Simulation summary

At the optPBE-vdW level, Ag2FeCuP2O8 (P-4) (-1.5% uniaxial strain along [001]) shows a max. atomic spin moment ms of 3.668 μB. At the MS-B86bl level, RbKHgSb (F-43m, #216) shows a calculated E_gap of 0.00 eV. According to TPSS, TlNiGaF6 (P312) has a max. atomic spin moment ms of 1.705 μB. According to PET-MAD-S 1.6 (machine-learned potential), TaRu2 (P6422) (remark: without LO-TO splitting) has an ω_max(Γ) of 240 cm-1. According to HISS, CoNi4Cu3 (P2/m, #10) (+2% equibiaxial strain in (001)) has a calculated E_gap of 0.00 eV. According to GGA-PBEsol, MnAlB (C2/m, #12) (+2.4% equibiaxial strain in (001)) has a mean density of states in a window of roughly ±0.2 eV centred on EF of 0.275 states/eV per atom, a total energy per atom referenced to zero strain of 12.76 meV/atom and an average in-plane stress (σxx + σyy)/2 (tensile > 0) of 7.915 GPa. According to r²SCAN, RaMnSeO6 (P312, #149) (under 6 GPa pressure) has a max. atomic spin moment ms of 2.754 μB. At the PET-OMat-S (machine-learned potential) level, La2FeO4 (I4/mmm, #139) shows a volume per atom of 13.9 Å3/atom. According to MS1, Ga5BP4Sb2 (P3m1, #156) has a formation energy per atom of -0.05 eV/atom. According to MS-PBEl, SrMoTeO6 (P312) (on the lattice of SrMnTeO6) has a direction-averaged hole mass mh (harmonic mean) of 2.678 m_e. At the LDA level, CO2 (carbon dioxide) (P42/mnm, #136) (under 0.5 GPa pressure) shows a volume per atom of 12.0 Å3/atom. As measured, CO2 (Pa-3) at ambient pressure has a volume of 14.82 Å³/atom (150 K, diffraction). At the MACE-MPA-0 (machine-learned potential) level, MgHfTiO5 (Cmc21, #36) (+1.6% equibiaxial strain in (001)) shows a total energy per atom referenced to zero strain of 6.176 meV/atom and an average in-plane stress (σxx + σyy)/2 (tensile > 0) of 4.775 GPa. According to MACE-MPA-0 (machine-learned potential), NaAuTe2 (C2/m, #12) (remark: doubtful: it relaxed to a cell whose proportions differ from the given one's by over 8%; without LO-TO splitting) has an ω_max(Γ) of 160 cm-1. At the GGA-PBEsol level, Pb3SnS4 (Pmma, #51) (remark: doubtful: the cells may differ in a second way, such as a distortion that only some of them made, so their differences needn't come from the stated change) shows an energy relative to the Pmn21 ordering of 1.550 meV/atom. According to MS-PBEl, Fe5Ga7 (I4mm) (remark: doubtful: it includes the strain energy of another functional's geometry) has a formation energy per atom of -0.06 eV/atom. At the MS-PBEl level, Sn2Si2CGe3 (Cmm2, #35) ([001], [010] shear strain component = +1.5%) shows a mean density of states in a window of roughly ±0.2 eV centred on EF of 0.130 states/eV per atom. At the PET-OMat-S (machine-learned potential) level, Ni3Au4 (I4/mmm, #139) (uniaxial strain ∥ [100]: +2.4%) shows a volume per atom of 14.9 Å3/atom. According to r2SCAN-L, cubic Laves phase TiCr2 (under 16 GPa pressure) has a mean density of states in a window of roughly ±0.2 eV centred on EF of 0.521 states/eV per atom. According to rVV10, ordered Ni3Te0.5Se3.5 (Cm, #8) (same cell size and shape as Pd6TeSe7) has a mean density of states in a window of roughly ±0.4 eV centred on EF of 0.677 states/eV per atom. According to SevenNet-0 (machine-learned potential), Ru3Cd7 (Im-3m, #229) has a longitudinal sound velocity vl (polycrystalline) of 3.364 km/s, a vt (polycrystal) of 1.537 km/s and an elastic Debye temperature θD of 185.1 K. At the TASK level, YOBr (yttrium oxybromide) (P4/nmm, #129) shows a direction-averaged hole mass mh (harmonic mean) of 1.089 m_e. According to GGA-PBEsol, Co2AgSi4 (R-3m, #166) has an elastic modulus C33 of 313.8 GPa, an elastic modulus C44 of 29.81 GPa, a Hill-averaged Poisson ratio of 0.336, a longitudinal sound velocity vl (polycrystalline) of 5.965 km/s, a vt (polycrystal) of 2.968 km/s and an elastic Debye temperature θD of 412.7 K. According to vdW-DF-C09, Nb8Ru (I4/mmm, #139) (remark: doubtful: it includes the strain energy of another functional's geometry) has a formation energy per atom of -0.11 eV/atom. At the HISS level, KHCl2 (R-3m, #166) (same cell size and shape as KHBr2) shows a calculated direct band gap of 6.833 eV, a G_VRH of 2.83 GPa, a Hill-averaged Young's modulus of 6.78 GPa, an elastic modulus C11 of 6.65 GPa, an elastic modulus C12 of 1.51 GPa and an elastic modulus C13 of 1.02 GPa.